{"compound": "tetragonal La2CuZn4Al3", "space_group": "#115", "system": "Cd at the Al position (4-fold site), 16.7% Cd", "method": "r²SCAN", "unit-cell edge length a [Å]": 4.360, "mean dopant–neighbour distance over the 4 closest atoms [Å]": 2.609, "relative change in mean atomic volume [%]": 1.599}
{"compound": "Zr3Nb2CN4", "space_group": "Cm", "system": "Ti substituting for Nb (next to 3 C and 3 N), 1 in 6", "method": "r²SCAN", "unit-cell edge length a [Å]": 5.553, "lattice parameter b [Å]": 3.206, "lattice constant c [Å]": 13.14, "mean dopant–neighbour distance over the 6 closest atoms [Å]": 2.206, "relative change in mean atomic volume [%]": -0.570}
{"compound": "trigonal EuZn2Sb2", "space_group": "#164", "system": "Ga at the Zn position, under -2% of biaxial strain in the (0001) plane (on the ordered crystal's own axes), 1 in 12", "method": "PBEsol", "unit-cell edge length a [Å]": 4.388, "lattice constant c [Å]": 7.385, "mean dopant–neighbour distance over the 4 closest atoms [Å]": 2.698, "relative change in mean atomic volume [%]": -0.099}
{"compound": "LiF", "space_group": "I4/mmm", "system": "under -1.6% of biaxial strain in the (001) plane", "method": "PBEsol", "unit-cell edge length a [Å]": 2.785, "lattice constant c [Å]": 4.049}
{"compound": "monoclinic Cu2CdSnSeTe3", "space_group": "#8", "system": "Pb at the Cu position, 1 in 8", "method": "r²SCAN", "unit-cell edge length a [Å]": 8.765, "lattice parameter b [Å]": 8.841, "lattice constant c [Å]": 7.640, "mean dopant–neighbour distance over the 4 closest atoms [Å]": 3.051, "relative change in mean atomic volume [%]": 4.297}
{"compound": "hexagonal La3AgSiSe7", "space_group": "#173", "system": "As at the Se position (site 1 of 3), 1 in 28", "method": "r²SCAN", "unit-cell edge length a [Å]": 10.89, "lattice constant c [Å]": 6.116, "average nearest-neighbor distance at the doped site [Å]": 2.276, "relative change in mean atomic volume [%]": 0.064}
{"compound": "CuGeO3", "system": "Cr substituting for Cu in a sheet, 1 in 6", "method": "r²SCAN", "unit-cell edge length a [Å]": 2.946, "lattice parameter b [Å]": 10.90, "distance between the outermost atomic planes [Å]": 6.356, "mean dopant–neighbour distance over the 4 closest atoms [Å]": 1.954, "relative change in area per atom [%]": -1.039}
{"compound": "trigonal ordered Hf0.8Zr0.2S1.2Se0.8", "space_group": "#156", "system": "As at the Se position (site 2 of 4), 1 in 12", "method": "r2SCAN+D3(BJ)", "unit-cell edge length a [Å]": 3.682, "lattice constant c [Å]": 29.83, "mean dopant–neighbour distance over the 3 closest atoms [Å]": 2.678, "relative change in mean atomic volume [%]": -0.867}
{"compound": "triclinic SrPt2In2", "space_group": "#2", "method": "r²SCAN", "unit-cell edge length a [Å]": 4.604, "lattice parameter b [Å]": 4.874, "lattice constant c [Å]": 10.47}
{"compound": "tetragonal Ga2Se2Te", "space_group": "#109", "system": "Sn at the Te position, 1 in 8", "method": "r²SCAN", "unit-cell edge length a [Å]": 7.336, "lattice constant c [Å]": 10.82, "mean dopant–neighbour distance over the 2 closest atoms [Å]": 2.729, "relative change in mean atomic volume [%]": -0.190}
{"compound": "NiSeO4", "space_group": "Cmcm", "method": "r²SCAN", "unit-cell edge length a [Å]": 5.422, "lattice parameter b [Å]": 8.136, "lattice constant c [Å]": 6.303, "experimental value": "a = 5.406, b = 8.095, c = 6.351 Å (diffraction, on the paper's own axes)"}
{"compound": "cubic TiRhCoZn", "space_group": "#216", "method": "PBEsol", "unit-cell edge length a [Å]": 5.884}